First-principles data

With AM05, we obtain for BeCo2O3 [Imm2] (-2% biaxial strain in the (001) plane) a largest local spin magnetic moment μ_spin of 2.135 μ_B.

With PBE+U, we obtain for orthoferrite samarium ferrite [Pnma, No. 62] a V/N of 12.0 Å3/atom. In experiments on SmFeO3 (Pnma), the volume is 11.64 Å³/atom (296 K, diffraction).

With PBE, we obtain for AlB5N6 [P31m, No. 157] a lattice constant a of 4.613 Å, a c of 4.325 Å, a ρ of 3.439 g cm⁻³ and a mean nearest-neighbour (NN) spacing of 1.595 Å.

Calculations on Zr2GeSiO8 [I-4, No. 82] (+2% (100) biaxial strain) with rigid-ion Morse (force field) yield an E_strain of 10.45 meV per atom and an avg. in-plane stress (+ = tension) of 7.672 GPa.

With LDA, we obtain for a 2D slab of MgSnS2 (uniaxial ε = +2% along the shortest lattice translation) (remark: doubtful) an electron affinity χ of 4.75 eV.

With HSE06@PBE, we obtain for Ge5SiN8 [Pm, No. 6] (uniaxial strain ∥ [010]: +1%) a calculated minimum direct band gap of 3.974 eV.

Calculations on YMoSe3 [P3m1, No. 156] (+2.4% (0001) biaxial strain) with LDA yield a density of states within about 0.2 eV of the Fermi energy of 0.734 states/eV per atom, a spin polarisation near the Fermi level of -10.48 % and a largest local spin magnetic moment μ_spin of 1.124 μ_B.

Calculations on YLaSiGeO7 [P1, No. 1] (+2.4% (010) biaxial strain) with PBEsol yield a V/N of 14.5 Å3/atom.